Simulation summary

| Compound | Symmetry | Theory | Remark | Formation energy [eV per atom] | experiment |
|---|---|---|---|---|---|
| Hf4Co2Ni2SiGe7 | Cm | r²SCAN | - | -0.36 | - |
| LiZnCl3 | C2/m | r2SCAN+D4 | - | -1.68 | - |
| Mg2InN | P63/mmc | OFR2 | doubtful: it includes the strain energy of another functional's geometry | -0.54 | - |
| HfMoO5 | C2/c | r2SCAN+D3(BJ) | - | -2.73 | - |
| AsPSe3 | C2/m | LDA | doubtful: it includes the strain energy of another functional's geometry | -0.01 | - |
| hafnium silicate | I41/amd | LDA | - | -3.64 | formation enthalpy = -2050 kJ/mol (powder, 298 K, drop solution calorimetry) |
| InBiTe | Pnma | LAK | doubtful: it includes the strain energy of another functional's geometry | -0.33 | - |
| WAlO4 | Pmmm | LAK | doubtful: it includes the strain energy of another functional's geometry | -2.50 | - |